Computed values

[PET-OMAD-S (machine-learned potential)] Al4LaY [F-43m]: volume per atom = 21 Å^3/atom
[HSE06] Pd₂Pt [P3̄m1], +1% biaxial strain parallel to (0001): volume per atom = 15 Å^3/atom
[r²SCAN] zinc blende mercuric telluride, at a pressure of 6 GPa: volume per atom = 32 Å^3/atom; vs lab value: HgTe (F-43m) at ambient pressure: volume 33.50 Å³/atom (diffraction)
[PBEsol] SiC₃ [P31m]: volume per atom = 8 Å^3/atom
[AM05] AgWTaTi [P4mm]: volume per atom = 16 Å^3/atom
[OFR2] Cu₂RhAu [P4/mmm]: volume per atom = 13 Å^3/atom
[PET-OMAD-S+D3(BJ) (machine-learned potential)] β-HgS [F-43m], +1% biaxial strain in the (001) plane: volume per atom = 25 Å^3/atom; vs lab value: unstrained HgS (F-43m): volume 25.05 Å³/atom (diffraction)
[r2SCAN+SOC] AgZnLa₂Ge₂ [P6̄m2]: volume per atom = 24 Å^3/atom